compound & space group & case & method & atomic volume [Å³/atom] & expt. \\
\hline
CMoW & P3̄m1, #164 & - & optB86b-vdW & 12.5 & - \\
CaSn₂ & P2₁/m, #11 & - & SevenNet-l3i5 (machine-learned potential) & 28.5 & - \\
fluorite-type PtSn2 & Fm-3m & - & r2SCAN+SOC & 22.6 & volume = 22.25 Å³/atom (diffraction) \\
Ge₄SSeTe₂ & R3̄m, #166 & - & LDA & 22.5 & - \\
Nb₂GaC (niobium gallium carbide) & R3̄m, #166 & - & optB86b-vdW & 14.5 & - \\
InGa2BSb4 & R3m & - & r²SCAN & 27.7 & - \\
GeMgO₂S₂Zn₂ & Pmm2, #25 & - & r²SCAN & 18.5 & - \\
Cd₂Hg₂SeTe₃ & Fmm2, #42 & - & LDA & 32.2 & - \\
Cs₂AgBiBr₆ (CABB) & Fm3̄m, #225 & +1% equibiaxial strain in (001) & PET-OMat-S (machine-learned potential) & 38.2 & - \\
Cs₃LaS₆Sc₂ & Cm, #8 & - & PET-MAD-S 1.6+D3(BJ) (machine-learned potential) & 27.7 & - \\
cubic perovskite RbZnF3 & Pm-3m & - & PBEsol & 13.8 & RbZnF3 (P63/mmc): volume = 14.50 Å³/atom (diffraction) \\
TaMo6 & R-3m & - & HSE06 & 15.7 & - \\
Ag₂PbS₃ & Cmc2₁, #36 & - & AM05 & 24.9 & - \\
As₂GaIn & Cm, #8 & +1.5% equibiaxial strain in (001) & HISS & 25.6 & - \\
HfScCu & P4/mmm & - & LDA & 17.6 & - \\
Br₄Cl₂HfRb₂ & C2/m, #12 & - & PBEsol & 31.8 & - \\
Li5InO4 & P2/m & - & MS-PBEl & 9.3 & - \\
CHf₂N₂Nb₂ & Imm2, #44 & - & r2SCAN+SOC & 12.8 & - \\
AlMo₃Nb₂ & Cmmm, #65 & - & LDA & 15.7 & - \\
Ag₂AuCu₂ & Cm, #8 & - & r²SCAN & 15.1 & - \\
Mg2SeTe & I-42d & +1.5% biaxial strain in the (100) plane & WC & 29.8 & - \\
W2MoGeC4 & P3m1 & -0.5% biaxial strain in the (11-20) plane & HSE03 & 12.4 & - \\
Mg7CdO8 & R-3m & - & r²SCAN & 9.7 & - \\
NaLaS2 & R-3m & - & PBEsol & 24.8 & - \\